DFT results

Formula; Space group; Case; Functional; Remark; Result; experiment
Li8Si; I4/mmm; -; DFT (r2SCAN); -; "density 0.892 g cm⁻³; mean distance to the closest neighbouring atom 2.596 angstrom; a-axis lattice constant 8.419 angstrom; c lattice constant 4.391 angstrom; average distance from the Li site to its 12 nearest neighbors 2.931 angstrom"; -
Fe6PtPd; Fm-3m, no. 225; uniaxial [001] strain of +1%; DFT (PBEsol); -; "density 10.68 g cm⁻³; mean distance to the closest neighbouring atom 2.584 angstrom; shortest center-to-vertex distance in the Pd coordination polyhedron 2.584 angstrom; longest Pd bond length in the first coordination shell 2.603 angstrom; mean ε_trans -0.444 %"; -
MnAl2HfO6; R3, no. 146; -; hybrid DFT (HSE06); not the ground state; "density 6.429 g cm⁻³; mean distance to the closest neighbouring atom 1.915 angstrom; a-axis lattice constant 5.088 angstrom; c lattice constant 13.25 angstrom; average distance from the Hf site to its 6 nearest neighbors 2.098 angstrom"; -
B5Al2As3Sb4; R3m; -; DFT (r2SCAN); -; "density 5.136 g cm⁻³; mean distance to the closest neighbouring atom 2.257 angstrom; a-axis lattice constant 3.711 angstrom; c lattice constant 66.68 angstrom; average distance from the B site to its 4 nearest neighbors 2.248 angstrom"; -
CoPt3; P4/nmm, no. 129; -; DFT (PBEsol); -; "density 19.16 g cm⁻³; mean distance to the closest neighbouring atom 2.617 angstrom; a-axis lattice constant 2.714 angstrom; c lattice constant 15.16 angstrom; average distance from the Pt site to its 12 nearest neighbors 2.745 angstrom"; -
AgPAsN; C2; C2 order with 50% unlike pairs; DFT (r2SCAN); -; "density 5.573 g cm⁻³; mean distance to the closest neighbouring atom 1.988 angstrom; a-axis lattice constant 7.445 angstrom; unit-cell parameter b 9.601 angstrom; c lattice constant 8.343 angstrom; conventional-cell β 114.5 deg"; -
Re2Sn3Te10; P-3m1, no. 164; -; r2SCAN+rVV10; -; "density 7.608 g cm⁻³; mean distance to the closest neighbouring atom 2.845 angstrom; a-axis lattice constant 4.025 angstrom; c lattice constant 31.18 angstrom; average distance from the Re site to its 6 nearest neighbors 2.719 angstrom"; -
WCuAl; Imma, no. 74; -; DFT (r2SCAN); -; "density 11.38 g cm⁻³; mean distance to the closest neighbouring atom 2.533 angstrom; a-axis lattice constant 4.774 angstrom; unit-cell parameter b 4.960 angstrom; c lattice constant 6.763 angstrom; average distance from the W site to its 16 nearest neighbors 2.869 angstrom"; -
cadmium(II) oxide; Fm-3m, no. 225; under biaxial strain of -1% in the (001) plane; DFT (r2SCAN); -; "density 8.169 g cm⁻³; mean distance to the closest neighbouring atom 2.339 angstrom; shortest center-to-vertex distance in the Cd coordination polyhedron 2.339 angstrom; longest Cd bond length in the first coordination shell 2.386 angstrom; perpendicular strain ε_⊥ along the (001) normal 1.027 %"; unstrained CdO (cubic, Fm-3m): density 8.238 g/cm³ (300 K, X-ray cell volume)
ZrNiSi; P-62m, no. 189; -; DFT (r2SCAN); -; "density 6.622 g cm⁻³; mean distance to the closest neighbouring atom 2.527 angstrom; a-axis lattice constant 6.365 angstrom; c lattice constant 3.817 angstrom; average distance from the Ni site to its 12 nearest neighbors 2.748 angstrom"; -
Y3Cd4Al2; C2/m, no. 12; -; DFT (r2SCAN); -; "density 6.094 g cm⁻³; mean distance to the closest neighbouring atom 2.878 angstrom; a-axis lattice constant 10.93 angstrom; unit-cell parameter b 4.757 angstrom; c lattice constant 8.991 angstrom; conventional-cell β 116.1 deg"; -
CaTa7O9; P4/mmm, no. 123; -; DFT (r2SCAN); -; "density 11.34 g cm⁻³; mean distance to the closest neighbouring atom 2.117 angstrom; a-axis lattice constant 4.174 angstrom; c lattice constant 12.20 angstrom; average distance from the Ca site to its 12 nearest neighbors 2.838 angstrom"; -
HfZrPtS6; P3m1; -; r2SCAN+D3(BJ); -; "density 5.741 g cm⁻³; mean distance to the closest neighbouring atom 2.493 angstrom; a-axis lattice constant 3.605 angstrom; c lattice constant 16.89 angstrom; average distance from the Zr site to its 6 nearest neighbors 2.549 angstrom"; -
silver tetrathiophosphate; I-42m, no. 121; -; DFT (r2SCAN); -; "density 4.635 g cm⁻³; mean distance to the closest neighbouring atom 2.244 angstrom; a-axis lattice constant 5.660 angstrom; c lattice constant 10.80 angstrom; average distance from the Ag site to its 4 nearest neighbors 2.555 angstrom"; -
Pt3Ni5; I-4m2, no. 119; -; DFT (PBEsol); -; "density 14.84 g cm⁻³; mean distance to the closest neighbouring atom 2.548 angstrom; a-axis lattice constant 3.648 angstrom; c lattice constant 14.77 angstrom; average distance from the Pt site to its 12 nearest neighbors 2.603 angstrom"; -
RuNi2Ge4; R-3m, no. 166; -; DFT (r2SCAN); -; "density 8.087 g cm⁻³; mean distance to the closest neighbouring atom 2.426 angstrom; a-axis lattice constant 3.722 angstrom; c lattice constant 26.13 angstrom; average distance from the Ru site to its 8 nearest neighbors 2.544 angstrom"; -
Ca3MgC4N8; R-3m, no. 166; -; DFT (r2SCAN); -; "density 2.343 g cm⁻³; mean distance to the closest neighbouring atom 1.511 angstrom; a-axis lattice constant 7.166 angstrom; c lattice constant 14.57 angstrom; average distance from the Ca site to its 6 nearest neighbors 2.439 angstrom"; -
U2Pt2In; P4/mbm, no. 127; -; DFT (PBEsol); not the ground state; "density 15.42 g cm⁻³; mean distance to the closest neighbouring atom 2.837 angstrom; a-axis lattice constant 7.684 angstrom; c lattice constant 3.580 angstrom; average distance from the Pt site to its 9 nearest neighbors 2.919 angstrom"; a = 7.654, c = 3.725 Å (tetragonal U3Si2-type, ceramic, diffraction)
ZrTaAu8; P4/m, no. 83; -; DFT (r2SCAN); -; "density 17.37 g cm⁻³; mean distance to the closest neighbouring atom 2.851 angstrom; a-axis lattice constant 6.474 angstrom; c lattice constant 4.214 angstrom; average distance from the Zr site to its 12 nearest neighbors 2.932 angstrom"; -
Sn2GeS6; R-3, no. 148; -; r2SCAN+rVV10; -; "density 4.232 g cm⁻³; mean distance to the closest neighbouring atom 2.459 angstrom; a-axis lattice constant 6.201 angstrom; c lattice constant 17.76 angstrom; average distance from the S site to its 3 nearest neighbors 2.518 angstrom"; -
B2 RhGa; Pm-3m, no. 221; -; DFT (r2SCAN); -; "density 10.57 g cm⁻³; mean distance to the closest neighbouring atom 2.602 angstrom; a-axis lattice constant 3.004 angstrom; average distance from the Rh site to its 8 nearest neighbors 2.602 angstrom"; a = 3.01 Å (CsCl type)
Cs4RbAuO2Se; P4/mmm, no. 123; -; hybrid DFT (HSE06); -; "density 4.627 g cm⁻³; mean distance to the closest neighbouring atom 2.719 angstrom; a-axis lattice constant 5.932 angstrom; c lattice constant 9.435 angstrom; average distance from the Au site to its 2 nearest neighbors 2.003 angstrom"; -
K2MgCl2Br2; I4/mmm, no. 139; -; DFT (r2SCAN); -; "density 2.748 g cm⁻³; mean distance to the closest neighbouring atom 2.765 angstrom; a-axis lattice constant 4.941 angstrom; c lattice constant 16.50 angstrom; average distance from the Mg site to its 6 nearest neighbors 2.541 angstrom"; -
Li4H16Sb3PC4O12; P1, no. 1; -; HSE06+D3; -; "density 2.550 g cm⁻³; mean distance to the closest neighbouring atom 1.336 angstrom; a-axis lattice constant 4.749 angstrom; unit-cell parameter b 9.520 angstrom; c lattice constant 9.866 angstrom; average distance from the Sb site to its 4 nearest neighbors 1.934 angstrom"; -
LiNaSO4; I-4, no. 82; -; DFT (PBEsol); -; "density 2.200 g cm⁻³; mean distance to the closest neighbouring atom 1.674 angstrom; a-axis lattice constant 5.081 angstrom; c lattice constant 7.367 angstrom; average distance from the Na site to its 4 nearest neighbors 2.329 angstrom"; LiNaSO4 (hexagonal, P31c): density 2.54 g/cm³
PbCaFeN2; C2/m, no. 12; -; DFT (PBEsol); -; "density 6.846 g cm⁻³; mean distance to the closest neighbouring atom 1.999 angstrom; a-axis lattice constant 10.96 angstrom; unit-cell parameter b 5.064 angstrom; c lattice constant 6.437 angstrom; conventional-cell β 116.0 deg"; -
Ag2UF6; P-62m, no. 189; -; DFT (PBEsol); -; "density 7.669 g cm⁻³; mean distance to the closest neighbouring atom 2.320 angstrom; a-axis lattice constant 6.212 angstrom; c lattice constant 3.678 angstrom; average distance from the Ag site to its 9 nearest neighbors 2.614 angstrom"; -
Zr2VNi4Si4; Imm2; -; DFT (r2SCAN); -; "density 6.472 g cm⁻³; mean distance to the closest neighbouring atom 2.391 angstrom; a-axis lattice constant 3.761 angstrom; unit-cell parameter b 6.398 angstrom; c lattice constant 12.38 angstrom; average distance from the V site to its 12 nearest neighbors 2.715 angstrom"; -
cubic perovskite BaNbO3; Pm-3m, no. 221; under biaxial strain of +1% in the (110) plane; DFT (r2SCAN); -; "density 6.627 g cm⁻³; mean distance to the closest neighbouring atom 2.220 angstrom; shortest center-to-vertex distance in the Nb coordination polyhedron 2.052 angstrom; longest Nb bond length in the first coordination shell 2.070 angstrom; perpendicular strain ε_⊥ along the (110) normal -0.812 %"; -
AuIn4; I41/a; -; DFT (r2SCAN); -; "density 8.825 g cm⁻³; mean distance to the closest neighbouring atom 2.871 angstrom; a-axis lattice constant 6.261 angstrom; c lattice constant 12.60 angstrom; average distance from the In site to its 11 nearest neighbors 3.262 angstrom"; -
U2AsN2; P-3m1; -; DFT (PBEsol); -; "density 11.72 g cm⁻³; mean distance to the closest neighbouring atom 2.371 angstrom; a-axis lattice constant 3.777 angstrom; c lattice constant 6.643 angstrom; average distance from the As site to its 6 nearest neighbors 2.903 angstrom"; a = 3.833, c = 6.737 Å (Ce2O2S type)
HfPtVS6; P-31c, no. 163; -; r2SCAN+D3(BJ); -; "density 5.738 g cm⁻³; mean distance to the closest neighbouring atom 2.403 angstrom; a-axis lattice constant 5.953 angstrom; c lattice constant 11.63 angstrom"; -